Simulation summary

- MnPTe3 (space group C2/m): rev-vdW-DF2 magnetic moment 0.00 μB/atom
- hexagonal barium disilicide (space group P6/mmm, No. 191): r2SCAN+D3(BJ) (remark: without LO-TO splitting) highest-frequency Γ mode without LO–TO splitting 433 cm-1 [experimental value: BaSi2 (orthorhombic, Pnma): highest zone-centre phonon = 486 cm⁻¹ (film, Raman microscopy)]
- orthorhombic Nb<sub>2</sub>TaCN<sub>2</sub> (space group Immm, No. 71), uniaxial strain ∥ [010]: +1%: PBEsol distance from C to its farthest first-shell neighbor 2.221 Å, mean lateral strain ε<sub>lat</sub> -0.150 %
- InGaAl2N4 (space group P-42m), +4.5% shear strain between [110] and [001]: r2SCAN+D3(BJ) m<sub>e</sub>* 0.23 m0
- monoclinic ordered CdS<sub>0.5</sub>Se<sub>0.5</sub> (space group Pm, No. 6), ε = -1.5% along [100], all other strain components zero: PET-MAD-S 1.6 (machine-learned potential) strain-induced change in total energy 1.471 meV per atom, tension-positive uniaxial stress -1.164 GPa
- rhombohedral WTiCN (space group R3m, No. 160): PBEsol lowest zone-center optical phonon frequency (negative if imaginary) 176.7 cm-1
- trigonal Zn<sub>2</sub>HgCd<sub>3</sub>Te<sub>6</sub> (space group P3m1, No. 156), at 6 GPa: BLYP harmonic average of the effective mass of holes over crystal directions 0.199 m0
- tetragonal ordered Sr<sub>0.5</sub>Ba<sub>0.5</sub>TiO<sub>3</sub> (space group P4/mmm, No. 123): PBEsol length of lattice vector a 3.931 Å, c-axis length 7.859 Å, volumetric mass density 5.697 g/cm3, mean nearest-neighbour distance 2.117 Å, minimum first-shell coordination distance d<sub>min</sub> of Ba 2.780 Å, distance from Ba to its farthest first-shell neighbor 2.822 Å